Simulation summary

## zinc-blende CdO
PBE0 results
calculated min. direct gap: 1.653 eV
lab value: CdO (rocksalt, Fm-3m): smallest direct gap 2.3 eV (optical band gap)

## ordered Sn0.25Ge0.75 (space group No. 160)
DFT (PBE) results
calculated energy band gap: 0.0 eV

## ordered W0.5Mo0.5SeTe (space group No. 156), -1% equibiaxial strain in (0001)
MS2 results
conduction-band effective mass: 0.51 m_e

## SrSc2TiO6 (space group R3)
DFT-LDA results
enthalpy of formation: -3.7 eV atom⁻¹

## PtS4Se2Sn2, sheet, biaxially strained in plane by +0.8%
DFT (PBE) results
electron affinity: 4.8 eV

## AgAuBr5Li3 (space group No. 44)
PBE+D3(BJ) results
enthalpy of formation: -1.1 eV atom⁻¹

## MnO9Ru2Sr3 (space group No. 186)
r2SCAN meta-GGA results
maximum local spin moment: 3.990 μ_B

## H3TeCCl3 (space group No. 14), uniaxially strained by +2% along [010]
PET-MAD-S 1.6+D3(BJ) (machine-learned potential) results
energy relative to the unstrained structure: 0.189 meV per atom
uniaxial stress (tension positive): 0.123 GPa

## HfO4Sn (space group No. 11), (010) in-plane biaxial strain of +1%, no out-of-plane cell relaxation
DFT (PBEsol) results
mean nearest-neighbor separation: 2.041 Å
shortest Hf nearest-neighbour distance: 2.012 Å
maximum distance from Hf to its first-shell neighbors: 2.364 Å

## face-centered cubic Al
DFT (PBE) results
average DOS within approximately ±0.2 eV of the Fermi level: 0.414 states/eV per atom
average v_F: 14.51 10⁵ m/s

## C2MoTi (space group No. 166)
DFT (PBEsol) results
D_calc: 6.988 g/cc
mean nearest-neighbor separation: 2.148 Å
lattice constant a: 3.033 Å
c lattice constant: 15.02 Å
average distance from the Mo site to its 6 nearest neighbors: 2.162 Å

## PdPt2 (space group No. 164)
DFT (PBE) results
calculated energy band gap: 0.0 eV

## HfVN2 (space group P-6m2)
LAK results
remark: doubtful
average v_F: 3.339 10⁵ m/s

## GePdPtSi (space group No. 31), uniaxial [001] strain of +2%, laterally clamped
PET-OMat-S (machine-learned potential) results
energy relative to the unstrained structure: 3.803 meV per atom
uniaxial stress (tension positive): 3.729 GPa

## Al3Gd2Mg (space group No. 194)
PBE+U results
V/N: 22 A^3/atom

## MnPtSb (space group No. 216)
r2SCAN meta-GGA results
V/N: 20 A^3/atom
lab value: volume 19.96 Å³/atom (diffraction)

## layered Cs3I9Sb2, (0001) in-plane biaxial strain of +2.4%, no out-of-plane cell relaxation
DFT (PBE) results
average electronic part of the relative permittivity: 4.802
polarization-averaged long-wavelength refractive index: 2.191

## GeBiSbSe4, sheet
DFT-LDA results
remark: doubtful
ionization potential (IP): 5.7 eV

## AlNb3PtTa3 (space group No. 146), +0.75% equibiaxial strain in (0001)
LAK results
average DOS within approximately ±0.2 eV of the Fermi level: 1.087 states/eV per atom

## hexagonal Sb2Te (space group No. 164)
PBE+D3(BJ) results
remark: doubtful
average DOS within approximately ±0.2 eV of the Fermi level: 0.085 states/eV per atom

## In2GaAl2Sb5 (space group Cm)
DFT (PBEsol) results
D_calc: 5.125 g/cc
mean nearest-neighbor separation: 2.691 Å
lattice constant a: 14.76 Å
cell parameter along the b axis: 4.453 Å
c lattice constant: 10.90 Å
angle between the a and c axes of the conventional cell: 119.5 deg

## Al4Nb3Ru8Ti (space group No. 166), +1.2% equibiaxial strain in (0001)
PET-OMat-S (machine-learned potential) results
energy relative to the unstrained structure: 4.877 meV per atom
average in-plane stress (tensile positive): 4.379 GPa

## Sn4S5Se3 (space group Cm), Cm order with 46% unlike pairs
r²SCAN+D3(BJ) results
remark: doubtful: it includes the strain energy of another functional's geometry
enthalpy of formation: -0.5 eV atom⁻¹

## CrMo3O12 (space group No. 6)
rVV10 results
calculated min. direct gap: 1.378 eV